Computed values

DFT (LDA) predicts that Sb2SSeTe (R3m) (remark: doubtful: it includes the strain energy of another functional's geometry) has a formation energy of -0.23 eV/atom.
DFT (PBE) predicts that the (110) surface of LaSb2 (Cmce) (4.5 Å film) has an average nearest-neighbour interatomic distance of 3.015 angstrom, a z_max − z_min of the slab's atomic positions of 4.827 angstrom and a minimum interatomic distance of 2.865 angstrom.
DFT (PBEsol) predicts that a neutral Sn vacancy in Au5Sn (R32) (24-atom cell, Au-rich) has a ΔEf of 0.87 eV.
DFT (r2SCAN) predicts that PbMnCl2I2 (P2/m) has a magnetic moment of 0.83 μB per atom.
PBE+D3(BJ) gives InGa3P2As2 (P1) an atomic volume of 23.0 A^3/atom.
DFT (PBEsol) predicts that C substituting for N (site 1 of 4) in Ga3AlN4 (P3m1) (1 in 16) has an a-axis length of 3.163 angstrom, a length of lattice vector c of 10.36 angstrom, a mean dopant–neighbour distance over the 4 closest atoms of 1.957 angstrom and a relative change in volume per atom of 0.788 %.
DFT (PBE) predicts that a (10-10)-oriented O1-LiTiS2 surface (11.7 Å film) (remark: doubtful: it includes the strain energy of another functional's geometry) has a surface formation energy of 0.53 J/m^2.
DFT (PBEsol) predicts that CsErSe4 (P4/nbm) (remark: not the ground state) has a calculated band gap of 0.00 eV.
DFT (r2SCAN) predicts that TiSn3S4Se4 (R3m) has a reciprocal of the direction-averaged inverse hole effective mass of 0.707 m0.
DFT (PBEsol) gives SnGeS2 (Cm) a formation energy of -0.35 eV/atom.
r2SCAN+D3(BJ) predicts that Br_S (next to 3 Mo) in ZrMoS4 (P-6m2) (1 in 16) (remark: doubtful) has a density of electronic states g(E) within roughly 0.4 eV on either side of the Fermi level of 0.237 states/eV per atom.
DFT (r2SCAN) predicts that B_Be (site 3 of 3) in Be3Te2S (Cc) (1 in 18) has an a-axis length of 6.594 angstrom, a lattice constant b of 11.43 angstrom, a length of lattice vector c of 6.562 angstrom, a mean dopant–nearest-neighbour distance of 2.017 angstrom and a relative change in volume per atom of -1.188 %.
DFT (PBE) gives a (11-20)-oriented InGaAl2P4 surface (R3m) (7.9 Å film) an ionization energy of 5.68 eV.
HSE06+D4 predicts that AlGaNP (R3m) has a calculated E_gap (HOMO-LUMO) of 0.000 eV.
hybrid DFT (HSE06) gives an ultrathin sheet of Mg4CaZnCl12 an electron affinity (EA) of 2.57 eV.
SCAN predicts that an ultrathin sheet of MoW2S6 (Cm) (2 layers) (remark: doubtful) has an ionization energy of 5.62 eV.
DFT (PBE) predicts that a (1 1 0)-oriented half-Heusler LiInSn surface (7.1 Å film) has a density of electronic states g(E) within roughly 0.2 eV on either side of the Fermi level of 0.209 states/eV per atom.
DFT (PBEsol) predicts that a (0 1 0)-oriented orthorhombic PbF2 surface (7.7 Å film) has an average nearest-neighbour interatomic distance of 2.348 angstrom, a z_max − z_min of the slab's atomic positions of 6.177 angstrom and a minimum interatomic distance of 2.293 angstrom.
DFT (LDA) gives neutral V_Pt (site 3 of 3) in Pt4GeSi3 (Pmn2_1) (32-atom cell) a density of electronic states g(E) within roughly 0.4 eV on either side of the Fermi level of 0.259 states/eV per atom.
hybrid DFT (HSE06) predicts that LuN (Fm-3m) has a calculated smallest valence-to-conduction band gap at the same k-point of 1.796 eV. When it is measured, the smallest direct gap is 1.55 eV (optical absorption edge).
DFT (PBEsol) predicts that a (0 1 0)-oriented PtPdSi2 surface (Pmc2_1) (18.0 Å film) has a density of electronic states g(E) within roughly 0.2 eV on either side of the Fermi level of 0.422 states/eV per atom.
DFT (PBEsol) predicts that Zn substituting for Cd (next to 3 S and 1 Se) in Cd2SSe (P3m1) (1 in 18) has an a-axis length of 4.194 angstrom, a length of lattice vector c of 6.863 angstrom, a mean dopant–neighbour distance over the 4 closest atoms of 2.401 angstrom and a relative change in volume per atom of -1.337 %.
hybrid DFT (HSE06) gives an ultrathin sheet of Sb2SeTe2 (R-3m) (2 layers) a calculated band gap of 0.64 eV. In the lab, bulk Sb2SeTe2 (alloy, R-3m) shows a band gap of 0.42 eV (98 K, FTIR).
DFT (PBE) gives a (0 1 0)-oriented Sn2STe surface (Cm) (6.4 Å film) an electron affinity (EA) of 4.08 eV.